Calculated properties

When orthorhombic FeCoNi2 intermetallic (Pmm2) (-2.4% isotropic strain within the (100) plane) is calculated with PBEsol, the electronic density of states near the Fermi level (within about 0.4 eV) is 0.847 states/eV per atom, the spin polarization near E_F is -44.78 %, the largest single-site spin moment (m_max) is 2.712 μB, the total energy per atom referenced to zero strain is 11.94 meV per atom and the avg. in-plane stress (+ = tension) is -7.842 GPa.

When tetragonal tin zirconium oxide (SnZrO3) (P4mm) is calculated with SevenNet-l3i5 (machine-learned potential), the formation energy is -2.4 eV/atom.

We ran PBEsol on tetragonal ordered LiCl0.75Br0.25 (P4/mmm) and found that its density is 2.489 g/cm³, its ⟨d_NN⟩ is 2.844 Å, its unit-cell edge length a is 3.295 Å, its c-axis length is 13.16 Å and its average distance from the Li site to the atoms in its nearest-neighbour shell is 2.977 Å.

When trigonal tantalum vanadium nitride (TaVN2) (P3m1) (uniaxial strain ε = -2% along [0001]) is calculated with r2SCAN, the volume per atom is 11 A^3/atom.

We ran PBE0 on monoclinic HfSi3O8 (C2/m) and found that its theoretical direct gap E_g,dir is 5.991 eV.

When trigonal potassium sodium chloride (K2NaCl3) (P3m1) (P3m1-ordered, unlike-pair fraction 33%) is calculated with SevenNet-l3i5 (machine-learned potential), the volume per atom is 29 A^3/atom.

We ran PBE on orthorhombic zirconium niobium nitride (Zr3NbN4) (Cmmm) and found that its electronic density of states near the Fermi level (within about 0.2 eV) is 0.377 states/eV per atom.

When fluorite-type LuH2 (Fm-3m) (+1% biaxial strain in the (111) plane) is calculated with PBE, the electronic density of states near the Fermi level (within about 0.2 eV) is 0.194 states/eV per atom, the average v_F is 7.169 10⁵ m/s, the total energy per atom referenced to zero strain is 1.479 meV per atom and the avg. in-plane stress (+ = tension) is 2.166 GPa.

We ran PBEsol on tetragonal lead copper tungsten oxide (Pb2CuWO6) (I4/m) (uniaxial strain ε = +3% along [001]) and found that its net magnetic moment μ is 0.1 μ_B/atom.

We ran PBE on orthorhombic Ba2Si (dibarium silicide) (Pnma) and found that its density is 4.281 g/cm³, its ⟨d_NN⟩ is 3.348 Å, its unit-cell edge length a is 8.520 Å, its b lattice parameter is 5.419 Å, its c-axis length is 10.17 Å and its mean bond length between the Si site and its 9 nearest neighbours is 3.590 Å. Measurements on Ba2Si (Pnma) find a = 8.43, b = 5.4, c = 9.88 Å (diffraction, on the paper's own axes).

We ran HSE06 on LiMnF3 (Pccn) and found that its theoretical energy band gap is 4.9 eV.

We ran optB88-vdW on rhombohedral Pb5SSe2Te2 (R3m) (+1.2% isotropic strain within the (0001) plane) and found that its hole conductivity effective mass (directional harmonic mean) is 0.147 m_0, its total energy per atom referenced to zero strain is 1.875 meV per atom and its avg. in-plane stress (+ = tension) is 0.784 GPa.